DFT results

| compound | space group | case | method | remark | result | experiment |
|---|---|---|---|---|---|---|
| Au4Hf2ZrSn4 intermetallic | I-42m, tetragonal | neutral interstitial Au, 33-atom cell, from the pure elements | hybrid DFT (HSE06) | doubtful: it includes the strain energy of another functional's geometry | energy of formation 0.5 eV | - |
| FeRh2Al8 intermetallic | - | thin film exposing the (001) face, about 11 Å thick (on the ordered crystal's own axes), with Ga for the outermost Al | DFT (r2SCAN) | - | DOS within ~0.2 eV of EF 0.273 states/eV per atom; largest atomic spin magnetic moment 1.637 Bohr magnetons | - |
| Zr4S7Se | Cm, monoclinic | 2D sheet, 3 layers | DFT (r2SCAN) | - | calculated smallest direct gap 1.260 eV | - |
| In5Al3Sb8 | Amm2 | Se substituting for Sb (site 4 of 6), 1 in 16 | DFT (r2SCAN) | - | energy of substitution -0.1 eV | - |
| Co2Pt3Ni4 intermetallic | C2/m, monoclinic | Mn-on-Pt substitution (next to 3 Co, 7 Ni and 2 Pt), 1 in 12 | DFT-PBEsol | - | DOS within ~0.4 eV of EF 1.229 states/eV per atom; spin polarisation of the electronic states near the Fermi level -46.06 %; net magnetic moment of the simulation cell (spin only) 32.32 Bohr magnetons; largest atomic spin magnetic moment 3.198 Bohr magnetons | - |
| MgZrIrAl intermetallic | F-43m, cubic | - | DFT (LDA) | - | calculated smallest direct gap 1.349 eV | - |
| PtAu3Ag4 intermetallic | P-1, triclinic | neutral Ag-site vacancy (next to 6 Ag, 5 Au and 1 Pt), 32-atom cell | DFT (r2SCAN) | - | average outward movement of the atoms coordinating the defect site -0.038 angstrom; greatest distance moved by any host atom 0.090 angstrom | - |
| YTaO4 | I41md | - | hybrid DFT (HSE06) | - | calculated smallest direct gap 5.194 eV | YTaO4 (C2/c): band gap = 5.0 eV (transmittance) |
| Cr2GaC (chromium gallium carbide) | R-3m, rhombohedral | (11-20) slab, 4.3 Å film | HSE12 | doubtful: it includes the strain energy of another functional's geometry | E_surf 2.0 J m-2 | - |
| 1T-NbS2 | P-3m1, trigonal | - | TM | - | calculated band-gap energy 0.0 eV | NbS2 (P63/mmc): band gap = 0 eV (a metal, no gap) |
| TiMo5PtAl | Pmm2 | - | DFT (r2SCAN) | doubtful: the average over energy may be far from the value at the Fermi level itself, and can even change the other way | DOS within ~0.4 eV of EF 0.911 states/eV per atom | - |
| Hg4SeTe3 | Pmn21, orthorhombic | neutral Te-site vacancy (site 2 of 2), 32-atom cell, from the pure elements | hybrid DFT (HSE06) | doubtful: it includes the strain energy of another functional's geometry | energy of formation 1.3 eV | - |
| VMo2CrO6 (vanadium molybdenum chromium oxide) | R3, rhombohedral | Mn-on-Cr substitution, 1 in 4 | DFT-PBEsol | doubtful | net magnetic moment of the simulation cell (spin only) 0.001 Bohr magnetons; largest atomic spin magnetic moment 0.001 Bohr magnetons | - |
| RbVN2 (rubidium vanadium nitride) | Fd-3m, cubic | P-on-N substitution, 1 in 16 | r²SCAN+D3(BJ)-ATM | doubtful: the cell's symmetry or starting geometry may have kept it from a lower structure | energy of substitution 1.7 eV | - |
| alpha-PbO2 | Pbcn | Mg substituting for Pb, 12.5% Mg | LAK | - | net magnetic moment of the simulation cell (spin only) 2.03 Bohr magnetons; largest atomic spin magnetic moment 0.456 Bohr magnetons | - |
| Nb5IrRh4 intermetallic | P4/mmm, tetragonal | (101) slab, 5.6 Å film | DFT (r2SCAN) | - | average nearest-neighbor distance 2.638 angstrom; height difference between the highest and lowest nuclei in the film 4.846 angstrom; smallest interatomic separation 2.580 angstrom | - |
| W2IrRh | P4/mmm | (110) surface, 7.7 Å film | hybrid DFT (HSE06) | - | calculated band-gap energy 0.0 eV | - |
| Y6CSe3S2 (010) | C2/m, monoclinic | 11.6 Å film | DFT (LDA) | - | work function φ 3.2 eV | - |
| Rb2TeBr4I2 | I4/m, tetragonal | - | hybrid DFT (HSE06) | - | calculated band-gap energy 2.5 eV | - |
| SrCaAg intermetallic | I4mm, tetragonal | (110) slab, 10.7 Å film | optPBE-vdW | - | DOS within ~0.2 eV of EF 0.895 states/eV per atom | - |
| MgCuP | P-62m | (10-10) surface, 16.3 Å film | r²SCAN+rVV10 | - | work function φ 3.0 eV | - |
| Nb2Ru | Fmmm | - | MACE-MPA-0 (machine-learned potential) | - | average volume per atom 17 Å^3/atom | - |
| Ba2Sn3S8 (barium tin sulfide) | C2/m, monoclinic | As-on-S substitution (site 2 of 3), 1 in 16 | DFT-PBEsol | - | energy of substitution 2.0 eV | - |
| Pd3AuP8 (palladium gold phosphide) | R-3, rhombohedral | - | hybrid DFT (HSE06) | - | bulk modulus 151 GPa | - |